First-principles data

formula & space group & system & theory & remark & result & expt. \\
\hline
IrGa$_2$ & Fm$\bar{3}$m, No. 225 & (331) facet & r²SCAN & - & work function 4.55 eV & - \\
Ga-doped Ge with a doping level of 10^19.8 cm⁻³ and a growth temperature of 900 °C & - & - & our DFT code (r2SCAN) & - & log10 of the holes per cm³ 19.80; acceptor level 0.00847 eV; log10 of the solubility per cm³ 20.94 & - \\
Ti/Si(3 ML)/GaP(110) & - & - & PBEsol & - & log10 of the density of mid-gap states 13.30 per eV and cm²; work of separation 3.16 J/m² & - \\
Y$_2$O$_2$(SeO$_3$) & Cmc2$_1$, No. 36 & - & HSE06 & - & calculated band gap 5.41 eV & - \\
CdZn & R$\bar{3}$m, No. 166 & non-spin-polarized & r²SCAN & - & density 8.02 g/cm³; cohesive energy 1.16 eV/atom; states at Fermi level 0.311 per eV per atom & - \\
Ag$_2$Au$_3$SeS$_4$ & C2/m, No. 12 & - & HSE06 & - & calculated least direct gap 0.96 eV; calculated band gap with spin-orbit coupling 0.90 eV & - \\
Y2Ta2O7Cl2 & C2/m & - & r²SCAN & - & volume 14.1 Å³ per atom & - \\
HO-Si(NH)-S-Si-OH dimer configuration & - & - & PBE & - & strain and crowding energy 0.89 eV per dimer; ionisation energy 4.69 eV & - \\
Pb2LaF7 & Cm & - & r²SCAN & - & calculated band gap 4.83 eV & - \\
CuCd3 & P63/mmc & - & r²SCAN & - & energy of formation 0.05 eV per atom & - \\
ScBeCH & P3m1, No. 156 & - & r²SCAN & - & calculated band gap 0.00 eV & - \\
CaYCuBr$_6$ & C2, No. 5 & - & r2SCAN+rVV10 & - & lowest optical vibration at Γ 45 cm⁻¹; highest vibration at Γ, with the longitudinal shift 258 cm⁻¹ & - \\
hexagonal V$_5$Si$_3$ & - & - & r²SCAN & the magnetic order is undecided & largest atomic moment 0.73 μB; magnetisation 0.21 T; size of the spin polarisation at Fermi level 3 % & - \\
Li$_3$Cu$_5$Ge$_4$O$_{12}$ & P2/m, No. 10 & - & r²SCAN & - & net moment 0.00 μB per atom & - \\
Rb$_2$LiTlCl$_6$ & Fm$\bar{3}$m, No. 225 & - & r2SCAN+rVV10 & - & energy of formation -1.77 eV per atom & - \\
Zn & P$\bar{3}$m1, No. 164 & - & PBEsol & - & energy of formation 0.01 eV per atom & - \\
γ-TaON & - & - & r2SCAN+rVV10 & - & net moment 0.00 μB per atom & - \\
lead in iridium at −0.5 GPa and 675 °C & - & - & PBEsol barriers and modes in the five-frequency model & positive pressure is hydrostatic tension & log10 of the solute's D in cm²/s -23.77 & - \\
In$_2$CrGeO$_8$ & Amm2, No. 38 & - & r²SCAN & - & volume 13.3 Å³ per atom & - \\
Si with 3 B and 1 Ga added and 3 host atom(s) removed (charge state −1, configuration 843798) & - & - & our DFT code (PBEsol) & - & energy from the start -0.95 eV & - \\
LaDyNi$_4$ & F$\bar{4}$3m, No. 216 & (100) facet & RPBE & on (100), nearest to Ni & barrier to splitting gaseous N2 in RPBE 0.40 eV; barrier to splitting adsorbed N2 in RPBE 0.95 eV; transition-state energy for splitting N2 in RPBE 0.40 eV; energy of N2's fragments side by side in RPBE -0.92 eV & - \\
YRu$_2$Si$_2$ & I4/mmm, No. 139 & - & PBE & - & volume 16.8 Å³ per atom & - \\
SrBe3O4 & P-62c & - & G₀W₀@r2SCAN & - & least direct gap by G0W0 from r2SCAN 6.78 eV; excess of the least direct gap over the band gap by G0W0 from r2SCAN 0.00 eV & - \\
K2NiF4-type Sr$_2$FeO$_4$ & - & - & r2SCAN+U & the magnetic order is undecided & largest atomic moment 3.48 μB; magnetisation 0.50 T; size of the spin polarisation at Fermi level 100 %; lead of parallel spins over the best other order 3 meV per magnetic atom & ordered moment 3.5 μB (for Fe, the largest in a cycloid that falls to 1.9 μB, at 1.8 K, by neutron diffraction, on a powder) \\
Ba$_2$Pd$_2$Zn & C2/c, No. 15 & (11$\bar{1}$) facet & r²SCAN & - & work function 2.28 eV & - \\
CsRh$_2$Ge$_2$ & I4/mmm, No. 139 & - & r²SCAN & - & net moment 0.00 μB per atom & - \\
Na$_2$SnCl$_6$ & R$\bar{3}$, No. 148 & (01$\bar{1}$5) facet, against: GaAs & HSE06, with the vacuum from r2SCAN+rVV10 & - & ionisation energy by HSE06 8.49 eV; electron affinity by HSE06 4.02 eV & - \\
Ag$_3$Cu/Ir/Au(111) (ε = −0.2%, T = 190 °C) & - & - & VASP (RPBE) & - & M-CO stretch of atop CO 398 cm⁻¹; C-O stretch of atop CO 2017 cm⁻¹ & - \\
Mn⁴⁺-activated Cs$_2$SiF$_6$ under a pressure of 7 GPa & - & - & embedded-cluster CASCI(3,5) on r2SCAN orbitals & - & ²E level 1.793 eV; Stokes shift of ⁴T2 0.359 eV; emission energy 1.793 eV & - \\
PbSb2O6-type CaSb2O6 & P-31m & - & r²SCAN & - & density 5.24 g/cm³; energy above competing phases -78 meV/atom; cohesive energy 4.76 eV/atom & - \\
HF with trifluoroacetic acid, 260 °C, 3000 Pa & - & - & PySCF (B3LYP, small basis) & the pressure is the additive's, beside 1,000 Pa of HF & helper's saddle energy on nitride -0.44 eV; helper's share of the nitride's rate 0.60; helper's saddle energy on oxide 0.11 eV; log10 of the nitride's etch rate in nm/min -1.69; log10 of the selectivity for nitride 2.13 & - \\
Ca$_2$Th$_5$Si$_{12}$ & P6/mmm, No. 191 & - & r2SCAN+rVV10 & - & net moment 0.00 μB per atom & - \\